Crystal & Symmetry & Case & Method & Result & experimental value \\
\hline
La2Pd2Pb & P4/mbm & Pt substituting for Pd, 1 in 12 & PBEsol & substitution energy -0.52 eV & - \\
tetragonal K$_{2}$CdSiTe$_{4}$ & I$\bar{4}$2m & (100) face, 4.2 Å film & EV93 & calculated energy gap 1.86 eV & - \\
tetragonal HfPt$_{2}$ & I4/mmm & (100) face, 8.6 Å film & PET-OMAD-S (machine-learned potential) & surface formation energy 2.32 J m⁻² & - \\
Ga4Se3S & C2/m & sheet, 2 layers & rVV10 & ionization potential (IP) 5.75 eV & - \\
orthorhombic barium zinc oxysulfide & Cmc2$_{1}$ & - & PBEsol & volume 21.0 A^3/atom & BaZnOS (Cmcm): volume 19.47 Å³/atom (240 K, diffraction) \\
trigonal TaTi$_{3}$Pt$_{2}$Al$_{6}$ & P3m1 & - & PBEsol+DMFT & calculated energy gap 0.00 eV & - \\
orthorhombic AuCu$_{4}$ & Immm & (010) face, 7.1 Å film & BEEF-vdW & work function 4.66 eV & - \\
zircon-type lutetium orthovanadate & I4$_{1}$/amd & Al dopant on a vanadium site (Al$_\text{V}$), 1 in 6 & HSE06 & calculated largest energy gap near the Fermi level 2.846 eV; calculated energy gap between occupied and unoccupied states 0.000 eV; total spin moment m$_{s}$ of the cell 2 Bohr magnetons; highest spin moment of any atom 0.397 Bohr magnetons & undoped LuVO4 (I41/amd): band gap 3.76 eV (optical absorption) \\
trigonal Sn$_{4}$Ge$_{2}$STe$_{5}$ & P3m1 & neutral vacancy on the Sn sublattice (VSn) (site 1 of 4), 36-atom cell & PBEsol & calculated largest energy gap near the Fermi level 0.234 eV; calculated energy gap between occupied and unoccupied states 0.000 eV & - \\
monoclinic CdSnAsSb & Cc & (010) face, 17.9 Å film & PBEsol & surface formation energy 0.48 J m⁻² & - \\
tetragonal YIr$_{4}$B$_{4}$ & P4$_{2}$/n & O dopant on a B site (OB), 1 in 16 & PBEsol & DOS within ~0.4 eV of E$_{F}$ 0.340 states/eV per atom & - \\
monoclinic TlSbP$_{2}$S$_{6}$ & P2$_{1}$ & Se dopant on a S site (SeS) (site 4 of 6), 1 in 24 & M06-SX & calculated largest energy gap near the Fermi level 3.029 eV; calculated energy gap between occupied and unoccupied states 3.029 eV & undoped TlSbP2S6 (P21): band gap 2.34 eV (powder, diffuse reflectance) \\
monoclinic Al₂Li₂SSe₃ & C2 & - & PBEsol & direction-averaged hole mass m$_{h}$ (harmonic mean) 0.596 m0; mixing energy relative to LiAlS$_{2}$ and LiAlSe$_{2}$ in the I$\bar{4}$2d structure 2.696 meV atom⁻¹ & - \\
tetragonal WRhPtNi & I$\bar{4}$m2 & Zn dopant on a Pt site (ZnPt), 1 in 8 & OFR2 & DOS within ~0.4 eV of E$_{F}$ 0.702 states/eV per atom & - \\
Zr2IrCo & Cmcm & - & r2SCAN & volume 17.4 A^3/atom & - \\
cubic IrSn$_{2}$ & Fm$\bar{3}$m & - & WC & DOS within ~0.4 eV of E$_{F}$ 0.443 states/eV per atom & - \\